{"compound": "Pb2ZrTiO6", "space_group": "P4mm", "method": "RPBE", "remark": "doubtful: it includes the strain energy of another functional's geometry", "formation energy [eV per atom]": -2.20}
{"compound": "TaTiC2", "space_group": "R-3m", "method": "LAK", "volume [Å³ per atom]": 10.9}
{"compound": "rock-salt VC", "space_group": "Fm-3m", "system": "-2% biaxial strain in the (001) plane", "method": "DFT-LDA", "density of states within about 0.2 eV of the Fermi level [states/eV per atom]": 0.509, "mean Fermi velocity [10⁵ m/s]": 5.048, "energy relative to the unstrained cell [meV/atom]": 20.13, "mean in-plane stress, positive in tension [GPa]": -18.67}
{"compound": "cubic perovskite PbTiO3", "method": "GGA-PBE", "remark": "doubtful", "electron effective mass [electron masses]": 0.76}
{"compound": "SnSi4", "space_group": "Imma", "method": "PET-OMat-S (machine-learned potential)", "volume [Å³ per atom]": 23.1}
{"compound": "Cu2PbO2", "space_group": "C2/c", "method": "GGA-PBE", "volume [Å³ per atom]": 15.8, "lab value": "volume 15.08 Å³/atom (diffraction)"}
{"compound": "SnGe", "space_group": "Pmma", "method": "r2SCAN meta-GGA", "remark": "without LO-TO splitting", "highest zone-center phonon [cm⁻¹]": 239}
{"compound": "Au2CuSn3", "space_group": "Cm", "system": "-2% biaxial strain in the (010) plane", "method": "r2SCAN meta-GGA", "lattice constant a [Å]": 12.85, "lattice constant b [Å]": 4.414, "lattice constant c [Å]": 8.970, "density [g/cm³]": 10.62, "mean distance to the nearest neighbour [Å]": 2.667, "shortest distance from Au to its first shell of neighbours [Å]": 2.582}